Simulation summary

Crystal & Symmetry & System & expt. & Method & Remark & Result \\
\hline
KLi2Bi & Pmmn & - & - & optB88-vdW & - & heat of formation -0.53 eV per atom \\
InGaSSe & C2/m, No. 12 & - & - & rVV10 & - & electron effective mass 0.25 m₀ \\
AgCuCdGeS$_4$ & I$\bar{4}$, No. 82 & - & - & DFT-r2SCAN & - & heat of formation -0.50 eV per atom \\
Sc6CoO12 & R-3 & - & - & DFT-HSE06 & - & heat of formation -2.93 eV per atom \\
NaLiRb$_2$S$_2$ & C2, No. 5 & - & - & DFT-PBEsol & - & average distance from the Rb site to its first coordination shell 3.235 Å \\
Nb$_5$Mo$_3$ & Pmm2, No. 25 & - & - & DFT-PBEsol & - & min. optical phonon freq. at Γ (imag. as negative) 129.0 cm-1; electron-phonon mass enhancement parameter λ 0.369; electron mean free path (EMFP) at 300 K 10.54 nm \\
Pd$_3$PtAg$_2$S$_6$ & P$\bar{3}$m1, No. 164 & at 8 GPa & - & DFT-HSE06 & - & computed band gap 1.04 eV \\
ordered Mg$_{0.75}$Hg$_{0.25}$S & P$\bar{4}$3m, No. 215 & at 4 GPa & - & DFT-HSE06 & - & computed band gap 3.20 eV \\
monoclinic HfO$_2$ & - & -3.6% [100] uniaxial strain & unstrained HfO2 (monoclinic, P21/c): thermal conductivity = 1.67 W/(m K) (311 K) & DFT-PBEsol & - & min. optical phonon freq. at Γ (imag. as negative) 133.1 cm-1; orientation-averaged phonon thermal conductivity at 300 K 13.97 W m⁻¹ K⁻¹; directionally averaged lattice thermal conductivity at 300 K without isotope scattering 14.03 W m⁻¹ K⁻¹ \\
CuScSe2 & I-42d & - & - & B1WC & - & computed minimum direct energy gap 2.372 eV \\
HfTi$_2$Ru & P4/mmm, No. 123 & - & - & WC & - & near-Fermi-level density of states (DOS, window half-width ≈ 0.2 eV) 1.107 states/eV per atom; mean magnitude of the group velocity on the Fermi surface 2.978 10⁵ m/s \\
Heusler NbRu$_2$Al & - & under biaxial strain of +1% in the (001) plane & unstrained NbRu2Al (Fm-3m): volume = 14.43 Å³/atom (diffraction) & r²SCAN+D3(BJ) & - & volume per atom 14.6 Å³ per atom \\
PdAuCuIn & P$\bar{1}$, No. 2 & - & - & DFT-HSE06 & - & volume per atom 16.2 Å³ per atom \\
HfTi2Ag3 & P4/mmm & - & - & DFT-r2SCAN & - & near-Fermi-level density of states (DOS, window half-width ≈ 0.2 eV) 1.198 states/eV per atom \\
ZnTa3B8 & P6/mmm & on the lattice of MgTa3B8 & - & DFT-PBEsol & - & near-Fermi-level density of states (DOS, window half-width ≈ 0.4 eV) 0.233 states/eV per atom \\
BaCaGe2O6 & Fm-3m & - & - & DFT-r2SCAN & - & electron effective mass 0.15 m₀ \\
A15 Ti$_3$Pt & - & at 4.5 GPa & Ti3Pt (Pm-3n) at ambient pressure: volume = 15.91 Å³/atom (diffraction) & DFT-HSE06 & - & volume per atom 15.4 Å³ per atom \\
Nb$_2$MoCo & P4/mmm, No. 123 & +1.2% [001] uniaxial strain & - & r²SCAN+rVV10 & - & near-Fermi-level density of states (DOS, window half-width ≈ 0.2 eV) 0.603 states/eV per atom; mean magnitude of the group velocity on the Fermi surface 3.899 10⁵ m/s; degree of spin polarisation around E$_F$ 50.20 %; maximum site-projected spin moment 1.610 μ_B \\
Pb2SeS & C2/m & - & - & DFT (LDA) & - & arithmetic mean of the Voigt and Reuss shear moduli 34.63 GPa; Hill-averaged Young's modulus 87.49 GPa; highest phonon frequency at q = 0 for the cell used in the calculation 207.3 cm-1; Poisson's ratio (Hill) 0.263; polycrystalline longitudinal elastic wave velocity v$_l$ 3.567 km/s; transverse wave speed c$_T$ in a polycrystalline solid 2.022 km/s \\
chalcopyrite AgGaS$_2$ & - & +1.5% strain along [001], no Poisson relaxation & - & WC & - & min. optical phonon freq. at Γ (imag. as negative) 20.27 cm-1 \\
ScGe2 & Cmcm & +1% biaxial strain in the (001) plane & - & DFT-PBEsol & without LO-TO splitting & highest Γ-point phonon frequency 273 cm-1 \\
CaCdGe & P4/nmm, No. 129 & same cell size and shape as CaMgGe & - & DFT-HSE06 & without LO-TO splitting & highest Γ-point phonon frequency 190 cm-1 \\
RbCdIrBr$_4$Cl$_2$ & C2, No. 5 & - & - & MACE-MPA-0+D3(BJ) (machine-learned potential) & - & volume per atom 32.4 Å³ per atom \\
CsCl-type RuAl & - & under biaxial strain of +0.75% in the (110) plane & unstrained RuAl (Pm-3m): volume = 13.39 Å³/atom (diffraction) & DFT (LDA) & - & volume per atom 13.1 Å³ per atom \\
WTiSi & Pmmn, No. 59 & same cell size and shape as WMoSi & - & DFT-r2SCAN & - & electron-phonon mass enhancement parameter λ 0.584; electron mean free path (EMFP) at 300 K 3.444 nm \\
CdHgZn$_2$S$_4$ & Amm2, No. 38 & - & - & DFT-PBEsol & doubtful & mean high-frequency relative permittivity 7.258; orientation-averaged phonon thermal conductivity at 300 K 4.511 W m⁻¹ K⁻¹; directionally averaged lattice thermal conductivity at 300 K without isotope scattering 4.688 W m⁻¹ K⁻¹; n$_∞$ (orientational average) 2.694 \\
L12 PtCu$_3$ & - & +3% strain along [110], no Poisson relaxation & - & PET-OMAD-S (machine-learned potential) & - & min. optical phonon freq. at Γ (imag. as negative) 120.7 cm-1 \\
Mg2CuGaSe4 & I-42m & +1.6% uniaxial strain along [110] & - & DFT-HSE06 & - & computed band gap 2.18 eV \\
ordered W$_{0.5}$Mo$_{1.5}$Nb & P4/mmm, No. 123 & - & - & DFT-r2SCAN & - & density 11.11 g/cm^3; average distance from each atom to its closest neighbor 2.760 Å; length of lattice vector a 3.196 Å; unit-cell edge length c 9.619 Å; mean distance between the tungsten site and the 8 closest atoms 2.744 Å \\
Mg$_2$Si$_2$P$_3$Sb & C2, No. 5 & - & - & mTASK & - & m$_h$* (harmonic average over directions) 0.382 m₀ \\
Rb$_2$NaTeH & P4/mmm, No. 123 & - & - & DFT (LDA) & - & heat of formation -0.66 eV per atom \\
β-HfMo$_2$O$_8$ & - & under biaxial strain of +1% in the (001) plane & - & PET-MAD-S 1.6 (machine-learned potential) & - & E$_{strained}$ − E$_{unstrained}$ 1.542 meV/atom; average of the two in-plane principal stresses (tension taken as positive) 1.880 GPa \\